First-principles data

- MgCd2Hg2S2Te3 (Cm, No. 8): SevenNet-0 (machine-learned potential) bulk modulus B 36 GPa
- Ti2GeO6 (C2): MACE-MPA-0 (machine-learned potential) bulk modulus B 19 GPa
- SnGeSi4 (P-1): PET-OMat-S (machine-learned potential) bulk modulus B 71 GPa
- Au8Pd4InBi3 (I4/mmm, No. 139): PET-MAD-S 1.6 (machine-learned potential) bulk modulus B 116 GPa
- TiFeCo2 (Fm-3m, No. 225): DFT-PBEsol bulk modulus B 195 GPa
- VCoNiSi3 (R3m, No. 160): DFT-PBEsol bulk modulus B 196 GPa
- Sn2SiGeO8 (Immm): rigid-ion Morse (force field) bulk modulus B 253 GPa
- WRuIr2O8 (P2/m, No. 10): PET-OMat-S (machine-learned potential) bulk modulus B 255 GPa
- CoCu5S8 (R-3m): SevenNet-0 (machine-learned potential) bulk modulus B 105 GPa
- TeSe11 (C2, No. 5): PET-OMat-S+D3(BJ) (machine-learned potential) bulk modulus B 26 GPa
- AlB3P4 (P-43m): revPBE+D3 bulk modulus B 132 GPa
- GaAlNP (R3m, No. 160): DFT (LDA) bulk modulus B 114 GPa
- SnF2 (Fm-3m): DFT-PBEsol bulk modulus B 80 GPa [lab value: SnF2 (monoclinic, C2/c): bulk modulus 17.19 GPa (single crystal, 293 K, adiabatic, Hill average of single-crystal constants, ultrasonic pulse)]
- MgZnSiS4 (Imma): MACE-MPA-0 (machine-learned potential) bulk modulus B 78 GPa
- ScGa3Al4N8 (R-3m, No. 166): PET-OMat-S (machine-learned potential) bulk modulus B 213 GPa
- CoNiAl2 (P4/mmm, No. 123): DFT-r2SCAN (remark: doubtful) bulk modulus B 174 GPa
- Ba3SrZr4O12 (Pm, No. 6): rigid-ion Morse (force field) (remark: doubtful) bulk modulus B 181 GPa
- InGaSe2 (R3m, No. 160): PBE+D3(BJ) bulk modulus B 29 GPa
- Co5Ge2Si3 (P4/mmm, No. 123): DFT-PBEsol bulk modulus B 200 GPa
- Nb4NiSn (P4/mcc): SevenNet-0 (machine-learned potential) bulk modulus B 171 GPa
- Sr3Zr2SnO9 (Cmmm, No. 65): rigid-ion Morse (force field) bulk modulus B 172 GPa
- Cd2SSe (Pmn2_1, No. 31): DFT (LDA) bulk modulus B 60 GPa
- AgAl5 (P2/m): PET-OMat-S (machine-learned potential) bulk modulus B 81 GPa
- gamma-copper monochloride: DFT (LDA) bulk modulus B 71 GPa [lab value: bulk modulus 38.1 GPa (powder, high-pressure neutron diffraction)]